Simulation summary

Task: estimate the HSE06 hybrid DFT result for rock-salt ScN (Fm-3m).
Answer: calculated lowest direct band-gap energy E_dir 1.995 eV
Experiment gives it a smallest direct gap of 2.1 eV (rock-salt).

Task: estimate the SevenNet-l3i5 (machine-learned potential) result for LaY₃Ag₂ (P4/mmm) (+3.6% axial strain along [110] at fixed cross-section).
Answer: strain energy per atom 7.555 meV/atom and uniaxial normal stress (compression negative) 2.318 GPa

Task: estimate the HSE06 hybrid DFT result for MnAu₂In (Pmmm).
Answer: density of electronic states g(E) within roughly 0.4 eV on either side of the Fermi level 0.293 states/eV per atom and maximum atom-resolved spin moment 4.470 Bohr magnetons

Task: estimate the MACE-MPA-0+D3(BJ) (machine-learned potential) result for C₄H₈N₃O₄P (P1).
Answer: V/N 10 Å³/atom
In experiments on C4H8N3O4P (P1), the volume is 9.61 Å³/atom (293 K, diffraction).

Q: What does HSE06+D3(BJ) give for C3H5N3O8 (Cmc21) (at 4 GPa)?
A: The calculated energy gap is 5.5 eV.

Task: estimate the r2SCAN meta-GGA result for BaRhSi (P213) (-1% biaxial strain in the (110) plane).
Answer: density of electronic states g(E) within roughly 0.4 eV on either side of the Fermi level 0.656 states/eV per atom, strain energy per atom 1.312 meV/atom and average in-plane normal stress (+ tensile, − compressive) -0.824 GPa

Q: What does r²SCAN+D3(BJ) give for Ti2F3Br3 (Amm2)?
A: The calculated energy gap is 0.5 eV.

Q: What does r2SCAN meta-GGA give for Rh3Pb2S2 (R-3m) (+1.6% biaxial strain in the (0001) plane)?
A: The V/N is 19 Å³/atom.

Q: What does r2SCAN meta-GGA give for terbium oxyselenide (Tb₂O₂Se) (I4/mmm)?
A: The formation energy from the elements is -3.4 eV per atom.

Task: estimate the rMGGAC result for SbGaO₂Se (P4mm).
Answer: m_e* 0.33 m0

Q: What does DSH give for In₂ZrCl₆ (R3̄) (in the In₂ZrBr₆ lattice)?
A: The calculated energy gap is 4.7 eV.

Task: estimate the r²SCAN+D3(BJ) result for C₁₄H₁₂O₈S₄ (P1̄) (+3.6% strain applied along the [100] axis) (remark: doubtful).
Answer: directionally averaged hole effective mass (harmonic mean) 2.304 m0

Q: What does r2SCAN meta-GGA give for KCdCO₃F (P6̄m2)?
A: The formation energy from the elements is -1.9 eV per atom.

Task: estimate the HSE06 hybrid DFT result for Ba₃Mg₃In₂Ga (P6̄2m) (biaxial ε_∥ = +2%, (112̄0) plane).
Answer: V/N 34 Å³/atom

Q: What does r2SCAN meta-GGA give for gallium(II) sulfide (GaS) (R3̄m) (+2.4% axial strain along [112̄0] at fixed cross-section)?
A: The directionally averaged hole effective mass (harmonic mean) is 0.539 m0.

Task: estimate the TM result for GdMnSi (P4/nmm) (biaxial ε_∥ = +1%, (100) plane) (remark: doubtful).
Answer: magnetic moment 1.8 Bohr magnetons per atom
When unstrained GdMnSi (PbFCl type, P4/nmm) is measured, the saturation moment per atom is 1.7 μB (77 K, magnetisation).

Task: estimate the r²SCAN+rVV10 result for SnPt₂SeS₂ (C2/m).
Answer: V/N 20 Å³/atom

Q: What does BEEF-vdW give for LaCoInGaBi (P1) (remark: doubtful: it includes the strain energy of another functional's geometry)?
A: The formation energy from the elements is -0.3 eV per atom.

Task: estimate the SevenNet-l3i5+D3(BJ) (machine-learned potential) result for C₂₄H₁₆N₂ (P2₁/c).
Answer: formation energy from the elements 0.0 eV per atom

Task: estimate the PET-MAD-S 1.6+D3(BJ) (machine-learned potential) result for C6F4Cl2 (P21/c).
Answer: G_H 4.11 GPa, Young's modulus (Voigt–Reuss–Hill average) 10.78 GPa and Voigt-Reuss-Hill Poisson ratio ν_VRH 0.311

Q: What does r2SCAN meta-GGA give for TiRuFeAl (F4̄3m)?
A: The maximum atom-resolved spin moment is 1.466 Bohr magnetons.

Q: What does r2SCAN meta-GGA give for double perovskite Ba2NiMoO6 (Fm-3m)?
A: The threshold energy for strong absorption (10 per micrometer) is 2.760 eV, the reflectivity at 589 nm is 22.19 %, the index of refraction n for 589 nm light is 2.781, the Im(ñ) at 589 nm is 0.000, the index of refraction n for 193 nm light is 1.861 and the Im(ñ) at 193 nm is 0.589.

Task: estimate the DFT (PBEsol) result for AgCuGa₂Te₃Se (Pc).
Answer: bulk modulus B_0 53 GPa

Task: estimate the MS-B86bl result for CaFe₂BiO₆ (R3) (FM).
Answer: magnetic moment 0.8 Bohr magnetons per atom